PbMgSSe (space group R3m) by rev-vdW-DF2 => volume 30 Å³/atom
ordered InP0.5As0.5 (space group I-42d) by PET-MAD-S 1.6 (machine-learned potential) => volume 27 Å³/atom
CaTi2O5 (space group Pmmn), under 5 GPa pressure by DFT (PBE) => volume 12 Å³/atom
Ni3In2Bi2 (space group C2/m), ε_biax = -1.2% in the (010) plane by DFT (PBEsol) => volume 19 Å³/atom
Na2PO8Cl (space group P3), -1.5% [0001] uniaxial strain by RPBE (remark: doubtful: it relaxed to a cell whose proportions differ from the given one's by over 8%) => volume 24 Å³/atom
K2SeBr6 (space group Fm-3m) by DFT (PBE) => volume 34 Å³/atom [measured: volume 30.91 Å³/atom (diffraction)]
zinc-blende MnSe (space group F-43m) by DFT-LDA (remark: not the ground state) => volume 22 Å³/atom [measured: volume 24.64 Å³/atom (diffraction)]
ordered In0.5Ga0.5Sb0.25As0.75 (space group Pm) by DFT (PBEsol) => volume 27 Å³/atom
ordered Ge0.25Si0.75O2 (space group C2/m), ε_biax = +1.5% in the (010) plane by rigid-ion Morse (force field) => volume 9 Å³/atom
ordered CaHf0.5Zr0.5O3 (space group P4/mmm) by DFT (PBE) => volume 14 Å³/atom
Ga2O3 (space group R-3) by DFT (PBEsol) => volume 10 Å³/atom [measured: Ga2O3 (C2/m): volume 10.44 Å³/atom (273 K, diffraction)]
cubic InN by MACE-MPA-0 (machine-learned potential) => volume 16 Å³/atom [measured: InN (P63mc): volume 15.39 Å³/atom (diffraction)]
Mo4S7Se (space group P3m1) by MACE-MPA-0+D3(BJ) (machine-learned potential) => volume 18 Å³/atom
Nb2CSi (space group Pmmn), at 3 GPa by PET-MAD-S 1.6 (machine-learned potential) => volume 14 Å³/atom
SiC (space group R-3m) by AM05 => volume 11 Å³/atom [measured: SiC (R3m): volume 10.36 Å³/atom (diffraction)]
Ba2TiSnO6 (space group P4/mmm), ε_biax = -1% in the (110) plane by r2SCAN meta-GGA => volume 13 Å³/atom
Fe5Co3 (space group C2/m), +2.4% biaxial strain in the (001) plane by DFT (PBEsol) => volume 11 Å³/atom
Pb2BiNbO6 (space group Pmm2), at 4 GPa by r2SCAN+rVV10 => volume 16 Å³/atom
GeZnO2 (space group P3m1), under 10 GPa pressure by DFT (PBEsol) => volume 12 Å³/atom
Sr2FeTeO6 (space group I4/m) by PET-OMat-S (machine-learned potential) => volume 13 Å³/atom
Ge2STe (space group Cm) by DFT-LDA => volume 22 Å³/atom
Ge3C (space group P63mc), ε_biax = +1.5% in the (0001) plane by DFT (PBE) => volume 18 Å³/atom
SrCu2Sb2 (space group P4/nmm), ε_biax = +1% in the (001) plane by rev-vdW-DF2 => volume 24 Å³/atom
NbNi3 (space group Pm-3m), under 7.5 GPa pressure by RPBE => volume 12 Å³/atom [measured: NbNi3 (Pmmn) at ambient pressure: volume 12.44 Å³/atom (diffraction)]
WMoO6 (space group P4mm) by LDA+U => volume 14 Å³/atom
CdSnO2 (space group P4mm) by r2SCAN+rVV10 => volume 17 Å³/atom
Cd2SeTe (space group P3m1) by PBE+D3+U => volume 32 Å³/atom
Ta3WMo2 (space group Amm2), -2.25% uniaxial strain along [010] by r2SCAN meta-GGA => volume 17 Å³/atom
ilmenite-type ZnTiO3 (space group R-3), +1.6% [11-20] uniaxial strain by PET-MAD-S 1.6 (machine-learned potential) => volume 10 Å³/atom
ZnGeO3 (space group Pnma) by SevenNet-0 (machine-learned potential) => volume 10 Å³/atom
NaCl-type InP by DFT (PBEsol) => volume 20 Å³/atom [measured: InP (F-43m): volume 25.27 Å³/atom (diffraction)]
VF2Cl (space group P4/mmm), ε_biax = +0.5% in the (110) plane by DFT (PBE) => volume 18 Å³/atom